| formula | space group | method | remark | top zone-centre optical mode [1/cm] | observed |
|---|---|---|---|---|---|
| molybdite (MoO3) | - | rev-vdW-DF2 | without LO-TO splitting | 1017 | highest zone-centre phonon = 1004 cm⁻¹ (298 K, b_u Mo-O stretch, infrared) |
| rock-salt LiCl | Fm-3m | BEEF-vdW | without LO-TO splitting | 168 | LiCl (Fm-3m): highest zone-centre phonon = 201 cm⁻¹ (film, far-infrared transmission) |
| B1 BrK | - | revPBE | without LO-TO splitting | 84 | BrK (Fm-3m): highest zone-centre phonon = 115 cm⁻¹ (film, far-infrared transmission) |
| powellite (CaMoO4) | - | r2SCAN | without LO-TO splitting | 895 | highest zone-centre phonon = 877 cm⁻¹ (Raman spectroscopy) |
| rhombohedral Bi2Te3 | R-3m, No. 166 | optB88-vdW | without LO-TO splitting | 136 | highest zone-centre phonon = 134 cm⁻¹ (tetradymite, Raman spectroscopy) |
| orthorhombic S3Sb2 | - | r2SCAN-L | without LO-TO splitting | 340 | - |
| wakefieldite (O4VY) | - | r2SCANh | without LO-TO splitting | 934 | highest zone-centre phonon = 891.1 cm⁻¹ (Raman) |
| zinc-blende AlP | F-43m | r2SCAN-L | without LO-TO splitting | 437 | zone-centre TO phonon = 54.6 meV (300 K) |
| wolframite-type O4WZn | - | BEEF-vdW | without LO-TO splitting | 863 | highest zone-centre phonon = 908 cm⁻¹ (wolframite, monoclinic, powder, 300 K, Raman scattering) |
| 211 MAX phase AlCV2 | - | PET-OMAD, harmonic, on a structure that the potential relaxed and DFT didn't | without LO-TO splitting | 714 | - |
| wolframite-type MgO4W | P2/c, No. 13 | HSE06 | without LO-TO splitting | 941 | highest zone-centre phonon = 916.8 cm⁻¹ (wolframite, 298 K, highest Raman-active mode, Ag; infrared modes not listed, Raman spectroscopy) |
| Cr2HgS4 | Fd-3m, No. 227 | revPBE | without LO-TO splitting | 349 | - |
| α-IrNa2O3 | - | RPBE | without LO-TO splitting | 530 | - |
| CsCl-type ITl | Pm-3m, No. 221 | r2SCAN+rVV10 | without LO-TO splitting | 35 | zone-centre TO phonon = 53 cm⁻¹ (CsCl type, infrared absorption) |
| Nd2Zr2O7 | Fd-3m | BLYP | without LO-TO splitting | 713 | - |
| ε-FeSi | P2_13, No. 198 | rev-vdW-DF2 | without LO-TO splitting | 468 | highest zone-centre phonon = 454 cm⁻¹ (cubic B20, single crystal, 4 K, far-infrared reflectivity) |
| cubic O2Zr | Fm-3m, No. 225 | RPBE | without LO-TO splitting | 537 | O2Zr (monoclinic, P21/c): highest zone-centre phonon = 757 cm⁻¹ (highest Raman-active mode, Raman spectroscopy) |
| WTe2 | Pmn21 | AM05 | it relaxed far from the starting structure; without LO-TO splitting | 245 | - |
| rock-salt NaBr | Fm-3m | revPBE | without LO-TO splitting | 105 | NaBr (Fm-3m): highest zone-centre phonon = 135 cm⁻¹ (film, far-infrared transmission) |
| CrBr3 | R-3 | r2SCAN+rVV10 | without LO-TO splitting | 305 | highest zone-centre phonon = 278 cm⁻¹ (rhombohedral BiI3 type, single crystal, Raman spectroscopy) |
| CaO | - | optB88-vdW | without LO-TO splitting | 279 | highest zone-centre phonon = 295 cm⁻¹ (infrared dielectric response) |
| Al2MgO4 spinel | - | SCAN | without LO-TO splitting | 780 | highest zone-centre phonon = 768 cm⁻¹ (cubic spinel, single crystal, confocal Raman) |
| rock salt InTe | - | SCAN | without LO-TO splitting | 83 | - |
| monoclinic CuO | C2/c | BLYP | without LO-TO splitting | 503 | highest zone-centre phonon = 633.5 cm⁻¹ (monoclinic tenorite, powder, in situ Raman) |